r2SCAN+rVV10 run on Cd2PCl2 (P21/c) finished: computed Kane energy E_P of the lowest direct interband transition = 0.00 eV
r2SCAN+rVV10 run on AcTeSe (Immm) finished: net magnetic moment μ = 0.00 μ_B/atom
r2SCAN, of the electrons alone, at long wavelengths run on ordered KTe₀.₅Se₁.₅ (Pnma) finished: birefringence magnitude = 0.755, refractive index (RI) = 2.239
PBEsol run on TlBi2 (Cmmm) finished: computed electronic band gap = 0.00 eV [experimental value: TlBi2 (P6/mmm): band gap = 0 eV (a metal, no gap)]
derived from G0W0@r2SCAN run on GaInSeS (P-3m1) finished: computed absolute difference between the G0W0 band gap and 2.3 eV = 0.45 eV
r2SCAN+rVV10 run on lead iodide (PbI₂) (Fd-3m) finished: minimum optical vibrational frequency = 23 1/cm, maximum phonon frequency ω_max = 123 1/cm
r2SCAN run on ytterbium nickel hydride (YbNiH₃) (Pm-3m) finished: net magnetic moment μ = 0.00 μ_B/atom
PBEsol run on Hf-Pb-Sn compound Hf₆PbSn (Pm-3) finished: crystal density = 13.63 g/cm^3, DOS at the Fermi level = 1.32 per eV per atom
HSE06 run on TaScO₃F₂ (C2/c) finished: computed minimum direct band gap = 4.41 eV, computed energy gap including spin-orbit interaction = 4.40 eV
r2SCAN, of the electrons alone, at long wavelengths run on SrB₂C₂ (I4/mcm) finished: refractive index (RI) = 3.420, birefringence magnitude = 1.104
r2SCAN+D4 with independent particles and r2SCAN+D4's gap, where absorption reaches 1 per μm run on mercury iodide (HgI₂) (Pna2₁) finished: E(α = 1 μm⁻¹) = 1.90 eV
r2SCAN+D4 run on NbAsBr (C2/m) finished: average volume per atom = 24.7 Å3/atom
HSE06 run on Hf₂O₅CF₂ (Amm2) (remark: without LO-TO splitting) finished: highest phonon wavenumber at q = 0 (without LO–TO splitting) = 1699 1/cm
Boltzmann transport with scattering in proportion to the density of states (r2SCAN's bands fitted to HSE06's, with spin-orbit coupling) run on lithium lutetium telluride (LiLuTe₂) (P-3m1), temperature: 600, bands: hse06, doping: 20 finished: Seebeck coefficient at 600 K and an electron concentration of 10²⁰ cm⁻³ with a scattering rate proportional to the density of states = -198 μV K⁻¹, Seebeck coefficient α at 600 K for 10²⁰ cm⁻³ hole doping with relaxation time τ ∝ 1/DOS = 99 μV K⁻¹
r2SCAN+rVV10 run on LiB₂CN (Pbcm) finished: computed electronic band gap = 2.10 eV
r2SCAN+rVV10 run on K2Se5 (Cmcm) finished: crystal density = 4.00 g/cm^3, energy relative to competing phases = -12 meV per atom, E_coh = 2.89 eV/atom
PBE+D3 run on NbO₂Cl (Pnma) finished: static dielectric constant = 11.9
r2SCAN run on GaAgGeSe₄ (I-4) finished: computed minimum direct band gap = 1.69 eV [experimental value: Ag0.5Ga0.5Ge0.5Se2 (alloy, I-42d): band gap = 2.01 eV (UV-Vis diffuse reflectance)]
r2SCAN+rVV10 run on TaKSeF₄ (Cmc2₁) finished: computed electronic band gap = 3.61 eV
r2SCAN run on ZnCuSeBr (P3m1), element: Cu finished: avg. screening shift (Cu 2p3/2) = 1.88 eV
phonons alone in PBEsol, at 300 K run on Cu-In-Al compound Cu₃In₂Al (P6/mmm) finished: electron mean free path at 300 K = 14.2 nm
an optimally tuned hybrid (PBE-based, with a spin-orbit correction) run on potassium copper phosphide (K₂CuP) (Cmcm) finished: excess of the minimum direct energy gap over E_g as predicted by the optimally tuned hybrid = 0.11 eV
HSE06 run on BiSF (P4/nmm) finished: computed electronic band gap = 2.25 eV
r2SCAN run on BaAg2Bi2 (I4/mmm) finished: degree of current spin polarization (negative when minority-spin dominated) = 0.0 %, ħω_p (minimum over directions) = 1.63 eV, intraband plasma frequency maximised over crystal directions = 4.03 eV, resistivity scaling figure of merit ρ_0 × λ = 33.2 10⁻¹⁶ Ω m², (ρλ)_min (best transport axis) = 24.6 10⁻¹⁶ Ω m², resistivity × electron MFP, worst axis = 108.5 10⁻¹⁶ Ω m²